Computed values

compound; symmetry; system; measured; functional; remark; result
Ge₄MoW; No. 67; -; -; PBEsol; -; density of states within about 0.4 eV of the Fermi level 0.254 states/eV per atom
GeSi₇W₄; No. 38; neutral point defect V_Si (site 1 of 5), 24-atom simulation cell; -; PBE; -; density of states within about 0.4 eV of the Fermi level 0.335 states/eV per atom
BInSc₃; No. 166; -; -; r2SCAN; doubtful; density of states within about 0.4 eV of the Fermi level 0.711 states/eV per atom
C₄N₄Ta₃VZr₄; No. 156; -; -; PBE; -; "density of states within about 0.4 eV of the Fermi level 0.636 states/eV per atom; spin polarisation near the Fermi level 1.91 %"
C₂HfZr; No. 166; -; -; SCAN; -; density of states within about 0.4 eV of the Fermi level 0.123 states/eV per atom
MoNbW₂; No. 47; -; -; r2SCAN; -; density of states within about 0.4 eV of the Fermi level 0.430 states/eV per atom
InNa₃O₂; No. 47; -; -; r2SCAN; -; density of states within about 0.4 eV of the Fermi level 0.231 states/eV per atom
AuCu3-type In₃Y; -; -; -; AM05; doubtful; density of states within about 0.4 eV of the Fermi level 0.375 states/eV per atom
HfN₅Ti₄; No. 166; point defect Ta_Hf, site fraction 1/4; -; PBEsol; -; density of states within about 0.4 eV of the Fermi level 0.401 states/eV per atom
B₄Mo; No. 71; neutral point defect Hᵢ, 40-atom simulation cell; -; PBE; -; density of states within about 0.4 eV of the Fermi level 0.110 states/eV per atom
Zr3TiSi4; Pm; -; -; LDA; -; density of states within about 0.4 eV of the Fermi level 0.358 states/eV per atom
HfTiSi4; F222; -; -; PBEsol; -; density of states within about 0.4 eV of the Fermi level 0.338 states/eV per atom
Hf₄N₆TiZr; No. 8; point defect Nb_Hf (site 1 of 4), doped with 12.5% niobium; -; r2SCAN; -; density of states within about 0.4 eV of the Fermi level 0.325 states/eV per atom
AuInSn2; P4mm; Ag substituting for Au, 12.5% Ag; -; RPBE; doubtful; density of states within about 0.4 eV of the Fermi level 0.366 states/eV per atom
Ag₂Li₃Mg₃; No. 38; point defect Cd_Li (site 1 of 2), site fraction 1/12; -; PBEsol; -; density of states within about 0.4 eV of the Fermi level 0.355 states/eV per atom
ZrWC2; P-6m2; -; -; revPBE; -; density of states within about 0.4 eV of the Fermi level 0.573 states/eV per atom
As₂MoP₂Re; No. 1; -; -; PBEsol; -; density of states within about 0.4 eV of the Fermi level 0.292 states/eV per atom
ZrNbS3Te; P3m1; Al substituting for Zr, 1 in 4; -; PBE+D3(BJ); -; density of states within about 0.4 eV of the Fermi level 0.481 states/eV per atom
A15 Nb₃Pb; -; point defect Ga_Pb, site fraction 1/8; -; PBE; doubtful; density of states within about 0.4 eV of the Fermi level 1.081 states/eV per atom
CHf₂N₇Ti₆; No. 139; neutral point defect V_N (site 1 of 3), 32-atom simulation cell; -; PBEsol; -; density of states within about 0.4 eV of the Fermi level 0.382 states/eV per atom
WMoN2; P3m1; neutral N vacancy (site 2 of 4), 32-atom cell; -; PBE; -; density of states within about 0.4 eV of the Fermi level 0.409 states/eV per atom
spinel Fe₂GeO₄; -; -; ordered moment = 3 μB (for Fe, give or take 0.1, in a non-coplanar order with six propagation vectors, by neutron diffraction, on a single crystal); WC; -; "density of states within about 0.4 eV of the Fermi level 0.459 states/eV per atom; spin polarisation near the Fermi level -98.27 %; largest spin moment on one atom 3.477 μB"
C₅MoSi₄; No. 160; -; -; PBEsol; -; density of states within about 0.4 eV of the Fermi level 0.186 states/eV per atom
NiPtSi₂; No. 99; point defect Pb_Pt, doped with 12.5% lead; -; PBEsol; -; density of states within about 0.4 eV of the Fermi level 0.403 states/eV per atom